Simulation summary

CsMnFeSe<sub>3</sub> (space group C222<sub>1</sub>, no. 20) / r2SCAN / calculated band-gap energy: 0.68 eV
Ca<sub>2</sub>Ni<sub>3</sub>F<sub>15</sub> (space group R3, no. 146) / r2SCAN+U / calculated band-gap energy: 1.76 eV
TlYbF<sub>3</sub> (space group Pm-3m, no. 221) / HSE06 / calculated band-gap energy: 0.00 eV
ScRu2B3 (space group Cmcm) / PBE / calculated band-gap energy: 0.00 eV
CsK<sub>3</sub>Pd<sub>2</sub>H<sub>4</sub> (space group P4/mmm, no. 123) / HSE06 / calculated band-gap energy: 1.42 eV
Cs<sub>6</sub>GaSb<sub>3</sub> (space group P2<sub>1</sub>/m, no. 11) / r2SCAN+rVV10 / calculated band-gap energy: 1.00 eV
LiMgP (space group P4<sub>2</sub>/mmc, no. 131) / r2SCANh / calculated band-gap energy: 2.24 eV [experiment: LiMgP (cubic MgAgAs type (C1b, half-Heusler), F-43m): band gap 2.3 eV (powder, 300 K, UV-Vis diffuse reflectance)]
Ni<sub>15</sub>Al<sub>4</sub>Sb (space group P4/mmm, no. 123) / r2SCAN / calculated band-gap energy: 0.00 eV